Computed values

SrPt3Al2 (space group P6/mmm) by r2SCAN -> volume 18 Å³ per atom [experiment: volume 18.02 Å³/atom (293 K, diffraction)]
Sr3Ag2Al9 (space group Immm) by r2SCAN -> volume 22 Å³ per atom
NiPtAg2 (space group P4mm) by r2SCAN -> volume 15 Å³ per atom
TiAg3S4 (space group P-43m, #215) by r2SCAN+rVV10 -> volume 27 Å³ per atom
C16H19OP (space group P21) by r2SCAN+rVV10 -> volume 9 Å³ per atom
V4Fe5Ga (space group P4/mmm) by r2SCAN -> volume 12 Å³ per atom
IrNi2S4 (space group Imma, #74) by r2SCAN -> volume 16 Å³ per atom
NiTiS2 (space group Pnma) by r2SCAN -> volume 15 Å³ per atom
TlFr4Cl5 (space group I4, #79) by r2SCAN+rVV10 -> volume 41 Å³ per atom
GeIBr (space group P3m1, #156) by r2SCAN+rVV10 -> volume 32 Å³ per atom
Fe4Zn (space group Fmmm) by r2SCAN -> volume 12 Å³ per atom
PdAuSe2 (space group R-3m) by r2SCAN -> volume 23 Å³ per atom
In2Pt8P (space group P4/mmm, #123) by r2SCAN -> volume 16 Å³ per atom
Au4CuMg (space group C2/m, #12) by r2SCAN -> volume 16 Å³ per atom
Pb2CsF7 (space group Cmmm, #65) by r2SCAN -> volume 19 Å³ per atom
InZnNi4 (space group C2/m, #12) by r2SCAN -> volume 12 Å³ per atom
AuPdBa6 (space group P-31c, #163) by r2SCAN -> volume 52 Å³ per atom
Sn4BiTe7 (space group P-3m1, #164) by r2SCAN+rVV10 -> volume 32 Å³ per atom
BaCaSn3 (space group P42/mmc) by r2SCAN -> volume 33 Å³ per atom [experiment: BaCaSn3 (Cmce): volume 32.46 Å³/atom (293 K, diffraction)]
TaNi5Al4 (space group P4/mmm) by r2SCAN -> volume 12 Å³ per atom
CoGe13Si17P (space group Pm, #6) by r2SCAN -> volume 21 Å³ per atom
Ba6Sr8Ca (space group R-3) by r2SCAN -> volume 61 Å³ per atom
Al3AuCu2Zr3 (space group P-62m, #189) by r2SCAN -> volume 17 Å³ per atom
MgCaF4 (space group P4/nbm, #125) by r2SCAN -> volume 12 Å³ per atom